1. Sb3AsS2Se4 in Cm: PET-OMat-S+D3(BJ) (machine-learned potential) (remark: doubtful: the cell and its end members may not have kept one structure) mixing enthalpy with respect to R-3m Sb2SSe2 and R-3m As2SSe2 9.160 meV atom⁻¹
2. PdAlSb in F-43m, using the NiAlSb cell parameters: DFT-LDA electronic density of states near the Fermi level (within about 0.2 eV) 0.243 states/eV per atom, mean Fermi velocity ⟨v_F⟩ 7.594 10⁵ m/s
3. MoSn2S6 in R-3: r2SCAN+rVV10 ΔE_f -0.59 eV/atom
4. Nb2PtS4Se2 in P3m1: DFT-LDA electronic density of states near the Fermi level (within about 0.2 eV) 0.492 states/eV per atom
5. CdAt2 in P42/nmc: r2SCAN+D4+SOC volume per atom 45.1 Å³/atom
6. cobalt distannide in Fm-3m, -0.5% equibiaxial strain in (001): MACE-MPA-0 (machine-learned potential) (remark: without LO-TO splitting) highest phonon wavenumber at q = 0 (without LO–TO splitting) 191 cm-1
7. ScCd2 in P6/mmm: PET-OMAD-S (machine-learned potential) (remark: without LO-TO splitting) highest phonon wavenumber at q = 0 (without LO–TO splitting) 174 cm-1
8. Co2Pt8ZnCd in I4/mmm: MVS electronic density of states near the Fermi level (within about 0.4 eV) 0.647 states/eV per atom, spin polarisation in the vicinity of the Fermi level -47.51 %, maximum local spin moment 2.269 μB
9. Na3AlAs2 in Ibam: r2SCAN meta-GGA lattice parameter a 6.899 angstrom, unit-cell edge length b 13.60 angstrom, length of lattice vector c 6.159 angstrom, mass density 2.826 g/cm3, mean NN distance 2.717 angstrom, average distance from As to its 2 nearest neighbors 2.510 angstrom [expt.: a = 6.895, b = 13.604 Å (diffraction, on the paper's own axes), density 2.8 g/cm³ (orthorhombic, calculated from lattice parameters, X-ray)]
10. MnCd3Se4 in P-42m: DFT (PBEsol) (remark: doubtful: two programs disagree under PBEsol) volume per atom 27.0 Å³/atom
11. LaPtGe2Sn in I4mm: HSE06 hybrid DFT volume per atom 22.0 Å³/atom
12. V2Ni2PtPd in Pmm2, -1.5% equibiaxial strain in (100): WC electronic density of states near the Fermi level (within about 0.2 eV) 0.838 states/eV per atom, E_strained − E_unstrained 7.636 meV atom⁻¹, mean in-plane stress (negative in compression) -6.469 GPa